Simulation summary

PET-OMat-S (machine-learned potential) predicts that Co3PdSi4 (R3) (remark: without LO-TO splitting) has a top optical phonon of 394 cm-1. hybrid DFT (HSE06) predicts that K$_4$H$_2$ClBr (P2/m) (-1.5% equibiaxial strain in (001)) (remark: without LO-TO splitting) has a top optical phonon of 624 cm-1. PET-MAD-S 1.6 (machine-learned potential) gives PdPtCl$_6$ (R-3) (remark: without LO-TO splitting) a top optical phonon of 318 cm-1. DFT (LDA) gives SiSe$_2$ (Ibam) (at p = 6 GPa) (remark: without LO-TO splitting) a top optical phonon of 512 cm-1. Experimentally, SiSe2 (bulk chain structure of edge-sharing tetrahedra, Ibam) at ambient pressure has a highest zone-centre phonon of 515 cm⁻¹ (Raman).